Crystal; Symmetry; System; Theory; Remark; Result; measured
L12-ordered CrPt₃; -; -; DFT (r2SCAN); -; total magnetic moment per atom 0.7 μB/atom; net moment 0.63 μB/atom (from the magnetisation, on an annealed alloy)
NaFeH₃; P6₃/mmc; -; DFT (PBEsol); -; computed band gap E_g 0.0 eV; -
Hg₂ZnTe₃; I4̄m2; -; r²SCAN+D3(BJ); -; E_form -0.3 eV atom⁻¹; -
Sr₃AsClBr₂; P4/mmm; neutral Cl-on-Br antisite defect, calculated in a cell of 28 atoms; DFT (r2SCAN); -; "average nearest-neighbor outward relaxation at the defect site -0.063 Å; largest host-atom relaxation distance 0.065 Å"; -
Hf₃S₂SeTe₃; P31m; neutral Se-on-Te antisite defect, calculated in a cell of 27 atoms; DFT (LDA); -; computed HOMO-LUMO gap 0.000 eV; -
Zr6Zn5In; Immm; (001) surface, 6.5 Å film; DFT (r2SCAN); -; D(E) averaged from about 0.2 eV below to about 0.2 eV above E_F 0.955 states/eV per atom; -
Pb₇S₆Se; R3̄; -; BEEF-vdW; -; "computed largest spacing between adjacent energy levels near the Fermi level 0.556 eV; computed HOMO-LUMO gap 0.556 eV"; -
GaAlAs₂; P3̄m1; Zn replacing Ga, 1 out of 9; DFT (r2SCAN); doubtful; D(E) averaged from about 0.4 eV below to about 0.4 eV above E_F 0.339 states/eV per atom; -
ZrTi₃Ge₃Si₅; P2; In replacing Ge (next to 2 Ge, 3 Si, 3 Ti and 2 Zr), 1 out of 9; DFT (PBEsol); -; energy of substitution 1.5 eV; -
Hf₂VS₄Te₂; C2/m; -; rVV10; -; volume 25 Å³/atom; -
Pb₅SnSe₆; Amm2; 2D sheet, 1-layer-thick film; DFT (LDA); doubtful; IP 4.6 eV; -
YFeGe(1 0 0) slab; I4/mmm; 8.0 Å thick layer; DFT (r2SCAN); doubtful; vacuum work function 3.7 eV; -
YbNi₂AsP; Fmm2; -; MS2; doubtful: it includes the strain energy of another functional's geometry; ΔH_mix relative to YbNi₂P₂ (I4/mmm) and YbNi₂As₂ (I4/mmm) 13.72 meV atom⁻¹; -
Hf₂TiAl₃(101̄0) slab; P6₃/mmc; 4.6 Å thick layer; hybrid DFT (HSE06); -; vacuum work function 3.9 eV; -
Cu7Al6; R-3m; (10-11) surface, 8.3 Å film; DFT (r2SCAN); -; D(E) averaged from about 0.2 eV below to about 0.2 eV above E_F 0.336 states/eV per atom; -
Y₇Au₂Te₂; Imm2; -; DFT (r2SCAN); -; "lattice parameter a 4.063 Å; b 15.62 Å; unit-cell edge length c 9.778 Å"; -